Calculated properties

Task: estimate the DFT-r2SCAN result for K2NiF4-type Sr₂CrO₄ (parallel spins).
Answer: mean atomic volume 13 A^3/atom
As measured, Sr2CrO4 (Pna21) has a volume of 14.80 Å³/atom (diffraction).

Task: estimate the rVV10 result for HfW₃Se₅Te₃ (space group P3m1).
Answer: mean atomic volume 24 A^3/atom